DFT results

ScGe2InSe5 (P3m1) (on the lattice of ScGe2BiSe5) was studied in r²SCAN+rVV10, where its density of states within about 0.2 eV of the Fermi level equals 0.304 states/eV per atom.
Within PBEsol, CaSi2Al2 (P4/nmm) is found to have a density of states within about 0.2 eV of the Fermi level of 0.393 states/eV per atom.
Within vdW-DF-C09, Ti4GeSiC2 (P-6m2) is found to have a density of states within about 0.2 eV of the Fermi level of 0.388 states/eV per atom.
Within r²SCAN+SOC, Cu6In2N (Fm-3m) (keeping the Ni6In2N lattice) is found to have a density of states within about 0.2 eV of the Fermi level of 0.460 states/eV per atom.
VPd7 (I4/mmm) (+2% strain applied along the [110] axis) was studied in TASK, where its density of states within about 0.2 eV of the Fermi level equals 0.823 states/eV per atom.
Within r2SCAN, SrAu2Sn2 (I4/mmm) is found to have a density of states within about 0.2 eV of the Fermi level of 0.399 states/eV per atom, a Drude plasma energy (mean over directions) of 6.143 eV, a Drude plasma energy (in the basal plane) of 6.678 eV, a Drude plasma energy (along c) of 4.899 eV, a resistivity times mean free path, ρλ (mean over directions) of 12.80 10⁻¹⁶ Ω m² and a resistivity times mean free path, ρλ (in the basal plane) of 10.92 10⁻¹⁶ Ω m².
SrCo2Ge2 (I4/mmm) was studied in HSE06, where its density of states within about 0.2 eV of the Fermi level equals 0.208 states/eV per atom.
ZrTiSi (Fmmm) was studied in LDA, where its density of states within about 0.2 eV of the Fermi level equals 0.695 states/eV per atom.
Sc4SnN2S (P-6m2) was studied in HSEsol, where its density of states within about 0.2 eV of the Fermi level equals 0.269 states/eV per atom.
Within HSE06, La2InGe3Al4 (Amm2) is found to have a density of states within about 0.2 eV of the Fermi level of 0.377 states/eV per atom.
CuSi (Immm) (10 GPa) was studied in PBEsol, where its density of states within about 0.2 eV of the Fermi level equals 0.246 states/eV per atom.
C49 zirconium disilicide was studied in r2SCAN, where its density of states within about 0.2 eV of the Fermi level equals 0.234 states/eV per atom.
Within SCAN+rVV10, TaPtSe3Te (Cm) (remark: doubtful: the average over energy may be far from the value at the Fermi level itself, and can even change the other way) is found to have a density of states within about 0.2 eV of the Fermi level of 0.533 states/eV per atom.
Within HSE06, MnCo4Ga3 (R-3m) is found to have a density of states within about 0.2 eV of the Fermi level of 0.370 states/eV per atom, a spin polarisation near the Fermi level of -41.61 % and a largest spin moment on one atom of 4.007 μB.
Within r2SCAN, ZrTaN (P4/nmm) is found to have a density of states within about 0.2 eV of the Fermi level of 0.442 states/eV per atom, a Drude plasma energy (mean over directions) of 5.289 eV, a Drude plasma energy (in the basal plane) of 5.601 eV, a Drude plasma energy (along c) of 4.600 eV, a resistivity times mean free path, ρλ (mean over directions) of 11.30 10⁻¹⁶ Ω m² and a resistivity times mean free path, ρλ (in the basal plane) of 10.15 10⁻¹⁶ Ω m².
Within SOGGA, BaCoIn3 (Pm-3m) (remark: doubtful) is found to have a density of states within about 0.2 eV of the Fermi level of 0.535 states/eV per atom.
Ba2FeWO6 (Fm-3m) was studied in PBEsol+SOC, where its density of states within about 0.2 eV of the Fermi level equals 0.251 states/eV per atom, its largest spin moment on one atom equals 3.649 μB and its largest orbital moment on one atom, in size equals 0.099 μB. When Ba2FeWO6 (I4/m) is measured, the ordered moment is 3.49 μB (for Fe, 10 K, neutron powder diffraction).
Mo2GaC MAX phase (P63/mmc) (+2% biaxial strain in the (0001) plane, other dimensions held) was studied in HSE06, where its density of states within about 0.2 eV of the Fermi level equals 0.459 states/eV per atom, its energy relative to the unstrained cell equals 13.11 meV/atom and its mean in-plane stress, positive in tension equals 7.769 GPa.
Within LDA, CaY2SnN (P4/mmm) is found to have a density of states within about 0.2 eV of the Fermi level of 0.406 states/eV per atom.
Within r2SCAN, AlB2-type hafnium diboride (P6/mmm) is found to have a density of states within about 0.2 eV of the Fermi level of 0.090 states/eV per atom.
Within PBEsol+SOC, MnCoNi4 (Pmm2) (at 20 GPa) is found to have a density of states within about 0.2 eV of the Fermi level of 1.487 states/eV per atom, a largest spin moment on one atom of 2.320 μB and a largest orbital moment on one atom, in size of 0.071 μB.
ZrAuGa (P63mc) was studied in sX-LDA, where its density of states within about 0.2 eV of the Fermi level equals 0.255 states/eV per atom.
SnGe4 (R3m) (+1.6% strain applied along the [0001] axis) was studied in revTPSS, where its density of states within about 0.2 eV of the Fermi level equals 0.056 states/eV per atom.
Within r²SCAN+rVV10, La3CoSn (Pm-3m) (-0.8% (111) biaxial strain) is found to have a density of states within about 0.2 eV of the Fermi level of 0.673 states/eV per atom.
Ru2Ag (R32) was studied in optB88-vdW, where its density of states within about 0.2 eV of the Fermi level equals 1.537 states/eV per atom.
LaIrPt (P-6m2) was studied in GAM, where its density of states within about 0.2 eV of the Fermi level equals 0.377 states/eV per atom, its mean Fermi velocity equals 1.627 10⁵ m/s, its shear modulus (Hill average) equals 34.56 GPa, its Young's modulus (Hill average) equals 92.86 GPa, its elastic constant C11 equals 193.5 GPa and its elastic constant C12 equals 128.3 GPa.
La2YTi (Pmmm) was studied in r²SCAN+SOC, where its density of states within about 0.2 eV of the Fermi level equals 1.321 states/eV per atom and its mean Fermi velocity equals 2.884 10⁵ m/s.
AlCo3Ge2 (P6/mmm) was studied in HSE03, where its density of states within about 0.2 eV of the Fermi level equals 0.231 states/eV per atom, its spin polarisation near the Fermi level equals -19.21 % and its largest spin moment on one atom equals 0.490 μB.
Within r2SCAN, MgSn2HgS4 (P2/m) is found to have a density of states within about 0.2 eV of the Fermi level of 0.186 states/eV per atom, a shear modulus (Hill average) of 16.40 GPa, a Young's modulus (Hill average) of 45.45 GPa, a Poisson's ratio (Hill average) of 0.386, a longitudinal speed of sound in a polycrystal of 3.976 km/s and a transverse speed of sound in a polycrystal of 1.715 km/s.
HfV5 (P-3m1) (keeping the NbV5 lattice) was studied in HSE06, where its density of states within about 0.2 eV of the Fermi level equals 1.101 states/eV per atom.
Within LDA, PtTe (P42/mmc) is found to have a density of states within about 0.2 eV of the Fermi level of 0.119 states/eV per atom.
Ti6O (P-31m) (+3.6% strain along the [0001] axis, no transverse cell relaxation) was studied in r2SCAN, where its density of states within about 0.2 eV of the Fermi level equals 0.777 states/eV per atom, its energy relative to the unstrained cell equals 16.77 meV/atom and its uniaxial stress, positive in tension equals 9.264 GPa.